Calculated properties

Li2BaSiS4 (space group I-42m, No. 121) by optB86b-vdW → mean atomic volume 21.6 Å³ per atom
In4PAsSb2 (space group R3m, No. 160), pressure: 1 GPa by DFT (r2SCAN) → mean atomic volume 30.5 Å³ per atom
Zr3N2 (space group R-3m, No. 166), uniaxial strain ε = -2.4% along [1-100] by DFT (r2SCAN) → mean atomic volume 14.4 Å³ per atom
TaAl2 (space group Pmmn, No. 59) by DFT (r2SCAN) → mean atomic volume 16.8 Å³ per atom
GaPSe4 (space group P-42c, No. 112) by rVV10 → mean atomic volume 28.4 Å³ per atom
BaCdAgGe2 (space group I-4m2, No. 119) by PET-OMAD-S (machine-learned potential) → mean atomic volume 23.0 Å³ per atom
HfRuNiSi2 (space group I-4m2, No. 119) by DFT-PBEsol → mean atomic volume 14.1 Å³ per atom
Ti4CN3 (space group Amm2, No. 38) by DFT (r2SCAN) → mean atomic volume 10.0 Å³ per atom
SrSbH (space group P2_1/m, No. 11) by DFT (r2SCAN) → mean atomic volume 26.4 Å³ per atom
Ti2TaIr (space group P42/mmc) by DFT (r2SCAN) → mean atomic volume 16.1 Å³ per atom
Zr4Cu (space group I4/mmm) by DFT (r2SCAN) → mean atomic volume 20.8 Å³ per atom
Rb2Li2TeSe (space group Imma, No. 74), uniaxial strain ε = +2% along [001] by DFT (r2SCAN) → mean atomic volume 30.0 Å³ per atom
Ga2AsP (space group Cmmm) by GFN1-xTB (tight binding) → mean atomic volume 24.4 Å³ per atom
Ti2Ag (space group I4/mmm, No. 139) by HSE12s → mean atomic volume 17.1 Å³ per atom
AlGaS2Se (space group Cm, No. 8) by SevenNet-0+D3(BJ) (machine-learned potential) → mean atomic volume 21.8 Å³ per atom
K6Hg3O (space group C2/m, No. 12), pressure: 2 GPa by optPBE-vdW → mean atomic volume 31.8 Å³ per atom
TiGe2 (space group P6_222, No. 180) by hybrid DFT (HSE06) → mean atomic volume 15.6 Å³ per atom [expt.: TiGe2 (Fddd): volume 15.97 Å³/atom (diffraction)]
Ni2PtSe6 (space group R-3, No. 148) by DFT (LDA) → mean atomic volume 18.3 Å³ per atom
RuO4 (space group C2/c, No. 15), pressure: 6 GPa by MACE-MPA-0+D3(BJ) (machine-learned potential) → mean atomic volume 13.4 Å³ per atom
B2 CoGa (space group Pm-3m, No. 221) by rSCAN → mean atomic volume 11.5 Å³ per atom [expt.: volume 11.98 Å³/atom (diffraction)]
CrWMo2Pt8 (space group I4/mmm) by DFT (r2SCAN) → mean atomic volume 15.1 Å³ per atom
Mg2SnO4 (space group C2/m, No. 12) by hybrid DFT (HSE06) → mean atomic volume 12.6 Å³ per atom
RuPt3Ni2 (space group P3m1) by hybrid DFT (HSE06) (remark: doubtful) → mean atomic volume 14.2 Å³ per atom
SnSi5 (space group P3m1) by DFT-PBEsol → mean atomic volume 22.2 Å³ per atom
Ag4HfTe3S (space group Cm) by SevenNet-0+D3(BJ) (machine-learned potential) → mean atomic volume 26.3 Å³ per atom
ZrPtIn (space group P6_3/mmc, No. 194) by PET-OMAD-S (machine-learned potential) → mean atomic volume 18.9 Å³ per atom
LaLuSeS (space group Cm, No. 8) by PET-MAD-S 1.6 (machine-learned potential) → mean atomic volume 23.9 Å³ per atom
B2 RhAl (space group Pm-3m, No. 221), uniaxial strain ε = +1% along [110] by DFT-PBEsol → mean atomic volume 13.2 Å³ per atom
Ti2Nb2Ru (space group I4/mmm) by mBEEF → mean atomic volume 16.0 Å³ per atom
Cu3Al5 (space group Pmm2, No. 25) by DFT (r2SCAN) → mean atomic volume 14.0 Å³ per atom
MgTe (space group P-3m1, No. 164) by rev-vdW-DF2 → mean atomic volume 33.3 Å³ per atom [expt.: MgTe (P63mc): volume 33.00 Å³/atom (diffraction)]
SnGe5 (space group P3m1, No. 156), pressure: 3 GPa by GFN1-xTB (tight binding) → mean atomic volume 24.6 Å³ per atom